Calculated properties

* MnHfTaO$_6$ (space group Pc): PBE atomic volume 11.9 Å3/atom
* Th3Ge2Se2 (space group Fdd2): r2SCAN+rVV10 heat of formation -1.39 eV per atom
* Rb2Pb2S3 (space group C2/c): r2SCAN+rVV10 bulk modulus B 13 GPa
* Ca2LaMn2O7 (space group I4mm): r2SCAN+U theoretical density 5.11 g/cc, energy above the lowest-energy combination of other phases 47 meV/atom, total DOS at the Fermi energy 0.08 per eV per atom
* MnCuZn$_2$Sb$_2$ (space group P-4m2): r2SCAN theoretical density 7.47 g/cc, energy above the lowest-energy combination of other phases 97 meV/atom, cohesive energy E$_c$ 2.58 eV per atom, total DOS at the Fermi energy 0.24 per eV per atom
* magnesium nitride chloride (space group P6$_3$/mmc): r2SCAN magnetic moment 0.00 Bohr magnetons per atom
* CsAl(CO$_3$)$_2$ (space group R-3c): r2SCAN shear modulus μ 34 GPa, Young modulus 87 GPa
* Li$_4$GaSbO$_6$ (space group C2): r2SCAN heat of formation -2.09 eV per atom
* ilmenite-type zinc metagermanate (space group R-3): r2SCAN ε$_∞$ (r2SCAN) 4.01
* Pb3(IO3)2F4 (space group C2/m): r2SCAN+rVV10 magnetic moment 0.00 Bohr magnetons per atom
* CaPbFe$_2$O$_6$ (space group C2/m): r2SCAN+rVV10 maximum local magnetic moment 3.88 μ_B, magnetisation μ$_{0M}$ 0.00 T, FM stabilisation energy against the most favourable competing order -22 meV per magnetic atom
* Cs$_2$HgSn (space group Cmcm): HSE06 calculated band gap E$_g$ 0.74 eV
* CoRh2Te4 (space group C2/m), no spin: PBE atomic volume 21.4 Å3/atom
* mixed-valence perovskite CsAuI$_3$: HSE06 calculated band gap E$_g$ 1.42 eV; vs observed: optical gap = 1.31 eV (distorted perovskite, optical reflectivity)
* LiCaSb (space group P63mc): HSE06 calculated smallest direct gap 1.71 eV
* ZnSn$_2$Cl$_6$ (space group R3): rev-vdW-DF2 magnetic moment 0.00 Bohr magnetons per atom
* NaSn3SbTe5 (space group R3m): HSE06 calculated smallest direct gap 0.29 eV
* HgCdO2 (space group C2/m): r2SCAN atomic volume 16.1 Å3/atom; vs observed: volume = 15.04 Å³/atom (diffraction)
* Rb$_3$CuZrS$_4$ (space group Cm): r2SCAN heat of formation -1.35 eV per atom
* Cs$_2$Pb$_2$Te$_3$ (space group I2$_1$3): r2SCAN magnetic moment 0.00 Bohr magnetons per atom
* florenskyite (TiFeP): PBE atomic volume 12.3 Å3/atom
* TmNiSi (space group Pnma): PBE theoretical density 8.56 g/cc, energy above the lowest-energy combination of other phases -50 meV/atom, total DOS at the Fermi energy 0.56 per eV per atom
* KNi$_3$CoO$_8$ (space group R-3m), non-spin-polarized: r2SCAN atomic volume 13.3 Å3/atom
* lanthanum chloride (space group P6$_3$/mmc): r2SCAN magnetic moment 0.00 Bohr magnetons per atom